Simulation summary

orthorhombic perovskite LaGaO3, r2SCAN-optimized structure; G₀W₀@PBE; calculated least direct gap: 5.56 eV [observed: band gap = 4.4 eV]